Computed values

cubic Laves phase GdCo2 / r2SCAN, at 300 K with vibrations / equilibrium volume at room temperature (r2SCAN + phonons) 15.86 Å^3/atom
Ba2In2O4(O2) (space group #38) / r2SCAN, at 300 K with vibrations / equilibrium volume at room temperature (r2SCAN + phonons) 15.73 Å^3/atom
Ta2Fe4ZnSi (space group P4/mmm) / r2SCAN+rVV10, at 300 K with vibrations / equilibrium volume at room temperature (r2SCAN + phonons) 12.25 Å^3/atom
NiAl3 (space group Pnma) / r2SCAN, at 300 K with vibrations / equilibrium volume at room temperature (r2SCAN + phonons) 14.51 Å^3/atom
rocksalt sodium fluoride (space group #225) / r2SCAN, at 300 K with vibrations / equilibrium volume at room temperature (r2SCAN + phonons) 12.53 Å^3/atom; vs experiment: volume = 12.49 Å³/atom (341 K, diffraction)
zircon-type scandium orthoarsenate / r2SCAN, at 300 K with vibrations / equilibrium volume at room temperature (r2SCAN + phonons) 11.64 Å^3/atom
zirconium tungsten nitride ZrW2N4 (space group #9) / r2SCAN, at 300 K with vibrations / equilibrium volume at room temperature (r2SCAN + phonons) 11.54 Å^3/atom
bismuth sesquioxide (space group #227) / r2SCAN+rVV10, at 300 K with vibrations / equilibrium volume at room temperature (r2SCAN + phonons) 17.71 Å^3/atom; vs experiment: Bi2O3 (P-421c): volume = 16.88 Å³/atom (diffraction)
WC-type vanadium(III) nitride / r2SCAN, at 300 K with vibrations / equilibrium volume at room temperature (r2SCAN + phonons) 8.56 Å^3/atom; vs experiment: VN (Fm-3m): volume = 8.82 Å³/atom (293 K, diffraction)
BaMg2Si2O7 (space group Cmcm) / r2SCAN, at 300 K with vibrations / equilibrium volume at room temperature (r2SCAN + phonons) 14.11 Å^3/atom; vs experiment: BaMg2Si2O7 (C2/c): volume = 13.19 Å³/atom (diffraction)
NaN3 (space group Pa-3) / r2SCAN, at 300 K with vibrations / equilibrium volume at room temperature (r2SCAN + phonons) 14.30 Å^3/atom
Li3Pd2Tl4 (space group P-3m1) / r2SCAN, at 300 K with vibrations / equilibrium volume at room temperature (r2SCAN + phonons) 19.59 Å^3/atom
Sc3HfIr8Al4 intermetallic (space group #221) / r2SCAN, at 300 K with vibrations / equilibrium volume at room temperature (r2SCAN + phonons) 15.21 Å^3/atom
platinum hafnium oxide PtHfO4 (space group #74) / r2SCAN, at 300 K with vibrations / equilibrium volume at room temperature (r2SCAN + phonons) 11.67 Å^3/atom
dysprosium gold antimonide Dy3Au3Sb4 (space group #220) / r2SCAN, at 300 K with vibrations / equilibrium volume at room temperature (r2SCAN + phonons) 24.40 Å^3/atom
YRhB2O6 (space group #15) / r2SCAN, at 300 K with vibrations / equilibrium volume at room temperature (r2SCAN + phonons) 9.30 Å^3/atom